compound  symmetry  method  remark  highest zone-center phonon frequency [cm-1]  expt.
cubic ZnSe  -  N12-SX  without LO-TO splitting  210  highest zone-centre phonon 205 cm⁻¹ (zinc blende, powder, 300 K, Raman scattering)
Nb1 O6 Pb2 Ti1  P4/mmm  DFT-PBEsol  without LO-TO splitting  631  -